Computed values

* Sc3Al2As3Se3 [Pmm2]: WC hole effective mass (harmonic mean over directions) 1.211 m₀
* rhombohedral Nb2CuAl3 [R-3m], neutral Cu on the Al site (CuAl), 24-atom host supercell, chemical potentials taken from the elemental phases: MS1 (remark: doubtful: it includes the strain energy of another functional's geometry) E_form 0.69 eV
* α-LiGaO2: GGA-PBEsol V/N 8.9 Å³/atom [experiment: LiGaO2 (Pna21): volume 10.75 Å³/atom (diffraction)]
* tetragonal BaSr2In3 [P4/mmm]: PET-OMat-S (machine-learned potential) (remark: doubtful: it relaxed to a cell whose proportions differ from the given one's by over 8%) compression modulus 30 GPa
* monoclinic Ga2AlAsS3 [Cm]: r²SCAN formation energy per atom -0.80 eV/atom
* monoclinic YNiF5 [C2/c], (100) slab, 8.1 Å thick film: LDA+U (remark: not the ground state) EA 5.04 eV
* trigonal HgAlSCl [P3m1]: GGA-PBEsol (remark: doubtful: it relaxed to a cell whose proportions differ from the given one's by over 8%) elastic stiffness constant C13 2.96 GPa, elastic stiffness constant C33 14.89 GPa, elastic stiffness constant C44 2.62 GPa, Poisson's ratio (Voigt–Reuss–Hill average) 0.269
* tetragonal Sc3Si2 [P4/mbm], As on the Si site (AsSi), 1 in every 12 substituted: r²SCAN+rVV10 mean density of states in a window of roughly ±0.4 eV centred on EF 0.791 states/eV per atom